DFT results

Pt₃TeSe₂S₃ [Cm] by vdW-DF-C09 => average DOS within approximately ±0.4 eV of the Fermi level 0.217 states/eV per atom
Rb₄GaI₅ [I4], (100) facet, 5.6 Å film by SG4 (remark: doubtful: it includes the strain energy of another functional's geometry) => surface energy σ 0.09 J m-2
Cs₄Au₂Cu₂TeSe₂S [P1] by LDA (remark: doubtful) => direction-averaged hole mass mh (harmonic mean) 0.455 mₑ
Y₃AgZn₂ [P4/mmm], (110) facet, 5.0 Å film by WC (remark: doubtful: it includes the strain energy of another functional's geometry) => surface energy σ 1.39 J m-2
La₂Pt₄Ga₃Si [C222], Ga-site Ge (5-fold site), 1 in 9 by PET-OMat-S (machine-learned potential) => energy of substitution -0.01 eV
CoNiTe₄ [C2/m] by rMS-RPBEl => average DOS within approximately ±0.2 eV of the Fermi level 0.395 states/eV per atom
K2Te3 [Pnma], Na substituting for K, 1 in 24 by HSE06 => lattice parameter a 16.10 angstrom, b lattice parameter 10.22 angstrom, cell length c 4.729 angstrom, average bond length at the dopant site (8 nearest neighbors) 3.620 angstrom, relative variation of the volume per atom -0.656 %
TiNbCN [C2/m], W substituting for Ti (next to 5 C and 1 N), 1 in 12 by SevenNet-l3i5 (machine-learned potential) => energy of substitution 2.57 eV
K₃NaCu₂As₂ [Pm], Na-site Cd, 1 in 4 by PBEsol (remark: doubtful) => energy of substitution 1.05 eV
Ca₃Au₂AgIn₃ [P31m], neutral Au antisite on the In site, 27-atom cell by PBEsol => average DOS within approximately ±0.4 eV of the Fermi level 0.511 states/eV per atom
Zr₂Ta₂WC₅ [C2/m], (100) facet, 18.4 Å film by vdW-DF3-opt2 => calculated VBM–CBM gap 0.00 eV
CrMoCN [P3m1] by MACE-MPA-0 (machine-learned potential) => frequency of the lowest Γ-point optical mode (negative values denote imaginary frequencies) 104.0 cm⁻¹
Sc₆S₅ [C2/m] by vdW-DF-cx => average DOS within approximately ±0.4 eV of the Fermi level 0.523 states/eV per atom
YNbSi [P4/nmm], (001) facet, 15.4 Å film by PET-OMat-S (machine-learned potential) => surface energy σ 0.56 J m-2
Ti₃Ni₄Ge₂Si₂ [C2/m], neutral H interstitial, 33-atom cell by HSE06 => calculated energy separation between the highest filled and lowest empty states 0.000 eV
YRh₂Sn [I4/mmm], Sn-site Al, 1 in 8 by r2SCAN => average DOS within approximately ±0.4 eV of the Fermi level 0.406 states/eV per atom
In2PSb [Ima2], neutral In vacancy (next to 2 P and 2 Sb), 32-atom cell by r2SCAN => average nearest-neighbor outward relaxation at the defect site -0.279 angstrom, maximum host-atom displacement Δr_max 0.660 angstrom
Sc₅PtAu₄ [P4/mmm], (101) facet, 6.6 Å film by HSE06 => workfunction 3.34 eV
Pt2Ag [P-3m1], (10-11) surface, 13.6 Å film by r2SCAN => workfunction 5.15 eV
MoO₃-II, Mo-site P, 1 in 8 by DD-r2SCANH => calculated widest band gap in the vicinity of the Fermi level 3.177 eV, calculated energy separation between the highest filled and lowest empty states 3.177 eV, net spin magnetic moment per cell 1 Bohr magnetons, largest on-site spin moment 0.679 Bohr magnetons; vs experiment: undoped MoO3 (orthorhombic alpha-MoO3, Pnma): band gap 3.2 eV
ZrPt₂Se₅Te [Cm], 2D slab, 3 layers by r2SCAN+D3(BJ) (remark: doubtful) => ionization energy 5.07 eV
Co4PtNi15 [P4/mmm], Ga substituting for Co (site 1 of 2), 25% Ga by HSE06 => average DOS within approximately ±0.4 eV of the Fermi level 0.326 states/eV per atom, spin polarisation near the Fermi level -36.27 %, net spin magnetic moment per cell 17.83 Bohr magnetons, largest on-site spin moment 2.254 Bohr magnetons
MnIr₄ [I4/m] by HISS (remark: not the ground state) => total magnetic moment per atom 0.77 μ_B/atom
rutile TiO2 [P42/mnm] by r2SCAN => VRH shear modulus G 119.9 GPa, Young's modulus (Voigt–Reuss–Hill average) 307.5 GPa, elastic stiffness coefficient c11 292.2 GPa, elastic stiffness coefficient c12 199.2 GPa, elastic stiffness coefficient c13 165.8 GPa, elastic stiffness coefficient c33 516.5 GPa; vs experiment: shear modulus 111 GPa (rutile), Young's modulus 285.1 GPa (Hill average of measured elastic constants), C11 269 GPa (rutile, 298 K), C12 176 GPa (rutile, single crystal, 293 K), C13 149.57 GPa (rutile, single crystal, 298 K), C33 480 GPa